formula & symmetry & case & functional & remark & V/N [A^3/atom] & expt. \\
\hline
NaNO2 & Imm2 & - & PBEsol & - & 13.4 & volume = 13.00 Å³/atom (30 K, diffraction) \\
ZrNBr & R-3m & - & SCAN+rVV10 & - & 18.7 & ZrNBr (Pmmn): volume = 21.37 Å³/atom (diffraction) \\
Ba2SrS3 & Immm & - & r²SCAN & - & 31.3 & - \\
NbRhIr$_{2}$ & P4/mmm, No. 123 & - & PBEsol & - & 14.5 & - \\
BaZn$_{2}$Si$_{2}$ & P$\bar{3}$m1, No. 164 & - & LDA & - & 22.0 & - \\
hexagonal KAuCl2 & P63/mmc & - & PET-MAD-S 1.6 (machine-learned potential) & - & 36.8 & - \\
Pd$_{3}$CuAu$_{2}$In$_{6}$ & R$\bar{3}$, No. 148 & - & OFR2 & - & 20.4 & - \\
BeCd$_{2}$SeTe$_{2}$ & Imm2, No. 44 & - & r²SCAN & - & 28.5 & - \\
GeSi3C6 & Cm & at 5 GPa & LDA & - & 9.3 & - \\
CoPt & Pmma, No. 51 & - & HSEsol & not the ground state & 13.7 & CoPt (P4/mmm): volume = 13.34 Å³/atom (diffraction) \\
GaAl$_{2}$Sb$_{3}$ & C222$_{1}$, No. 20 & - & PBEsol & - & 29.1 & - \\
YHfNb$_{2}$Ge$_{2}$ & P4mm, No. 99 & - & HSE06 & - & 19.6 & - \\
Ba$_{2}$GaTaO$_{6}$ & Fm$\bar{3}$m, No. 225 & - & MS1 & - & 13.2 & - \\
rhombohedral LaGaO$_{3}$ & - & - & PET-OMat-S (machine-learned potential) & - & 12.2 & volume = 11.91 Å³/atom (diffraction) \\
tetragonal Ag2MgSiTe4 & I-42m & - & PBEsol & - & 30.4 & - \\
PtSnSeS$_{2}$ & C2/m, No. 12 & (010)-plane biaxial strain: -1.5% & rVV10 & - & 24.7 & - \\